Simulation summary

With hybrid DFT (HSE06), we obtain for hexagonal WS2 (tungsten disulphide) (space group P63/mmc, No. 194) (+3.6% biaxial strain in the (0001) plane) a theoretical band gap of 1.1 eV. As measured, unstrained WS2 (layer-type, P63/mmc) has a band gap of 1.35 eV. With DFT (PBEsol), we obtain for monoclinic HfGe2SiO8 (space group Pm, No. 6) (on the lattice of HfSn2SiO8) a mean electron effective mass of 0.23 m_e. With PBE+D3, we obtain for rhombohedral Sb2Te3 (antimony tritelluride) (space group R-3m, No. 166) a volume of 32 Å³/atom. As measured, it has a volume of 31.24 Å³/atom (diffraction). With SevenNet-l3i5 (machine-learned potential), we obtain for monoclinic CdFeSb2S2 (space group Pm, No. 6) a volume of 21 Å³/atom. Calculations on monoclinic BiAsN2F2 (space group C2/c, No. 15) with PET-MAD-S 1.6+D3(BJ) (machine-learned potential) yield a volume of 15 Å³/atom. Calculations on rhombohedral In2GaScO6 (space group R3, No. 146) (+3.6% shear strain between [11-20] and [0001]) with DFT (PBE) yield a theoretical smallest direct gap of 2.549 eV. Calculations on paraelectric SbSI (space group Pnma) (+2.4% uniaxial strain along [010]) with HSE06@PBE yield a theoretical band gap of 2.2 eV. Experiment gives unstrained SbSI (paraelectric, Pnma) an optical gap of 1.95 eV (300 K, optical absorption edge). With DFT (r2SCAN), we obtain for MgTiO3 (space group C2/m) a lowest optical phonon at the zone centre (negative if imaginary) of 132.1 cm⁻¹. Calculations on B2 TiCo (space group Pm-3m) with MACE-MPA-0 (machine-learned potential) yield a volume of 13 Å³/atom. With PBE+D3(BJ), we obtain for monoclinic NiPS3 (nickel thiophosphate) (space group C2/m, No. 12) (+0.5% biaxial strain in the (001) plane) a volume of 18 Å³/atom. With DFT (PBE), we obtain for tetragonal NaInSe (space group P4/mmm, No. 123) an elastic Debye temperature of 169.8 K. With DFT (r2SCAN), we obtain for YRu2Si2 (space group I4/mmm) (remark: without LO-TO splitting) a highest zone-center phonon frequency of 401 cm-1. With SevenNet-l3i5 (machine-learned potential), we obtain for monoclinic AlGa5N6 (space group Cm, No. 8) (-3.6% uniaxial strain along [010], other dimensions held) an energy relative to the unstrained cell of 15.73 meV/atom and a uniaxial stress, positive in tension of -12.49 GPa. With EAM (force field), we obtain for trigonal AlCuCo (space group P3m1, No. 156) (remark: doubtful: it relaxed to a cell whose proportions differ from the given one's by over 8%) a lowest optical phonon at the zone centre (negative if imaginary) of 88.83 cm⁻¹. Calculations on rhombohedral CuCdO2 (space group R3m, No. 160) (+1% uniaxial strain along [0001], other dimensions held) with DFT-LDA yield a theoretical band gap of 0.0 eV. Calculations on AgCu5AlSn (space group R3m) with PET-OMat-S (machine-learned potential) yield a volume of 14 Å³/atom.